Simulation summary

Mn5Te4 (I4/m)
functional: PBEsol
E_form: -0.05 eV per atom

Al2Ga2P3Sb (Cm)
functional: GAM
remark: doubtful
m_e*: 0.19 m_0

Al3YB2N6 (P3m1), P = 10 GPa
functional: r2SCAN
lattice parameter a: 2.988 Å
lattice parameter c: 14.81 Å
crystallographic density D_x: 3.996 g/cm3
average nearest-neighbor distance: 1.732 Å
mean Y-site bond distance (CN = 4): 2.115 Å

CoMnV6 (Cmmm), P = 2.5 GPa
functional: HSE06
computed electronic band gap: 0.00 eV

Al4CuIr3 (P4/mmm)
functional: r2SCAN
lattice parameter a: 2.971 Å
lattice parameter c: 12.04 Å
crystallographic density D_x: 11.69 g/cm3
average nearest-neighbor distance: 2.579 Å

GdVO4 (P4/nbm)
functional: HSE12s
largest atomic spin magnetic moment: 6.975 μ_B

AgNaSe (Cmme)
functional: r2SCAN
remark: doubtful: it relaxed to a cell whose proportions differ from the given one's by over 8%
bulk elastic modulus: 26 GPa

W4Ag (I4/m)
functional: EAM (force field)
lowest optical phonon frequency at Γ (imaginary shown as negative): 121.8 cm⁻¹

Nb5Pb (Cmmm)
functional: optB88-vdW
density of states within about 0.2 eV of the Fermi energy: 0.868 states/eV per atom

Al4RhCuMo10 (I-42m)
functional: SevenNet-0 (machine-learned potential)
V/N: 15.2 Å³ per atom

C4H6N4O3S2 (P-1), P = 3 GPa
functional: HSE06+D3
V/N: 9.4 Å³ per atom
experiment: C4H6N4O3S2 (P-1) at ambient pressure: volume = 10.81 Å³/atom (100 K, diffraction)

HfTa4C3N (Cm), -0.5% uniaxial strain along [100]
functional: r2SCAN
V/N: 12.3 Å³ per atom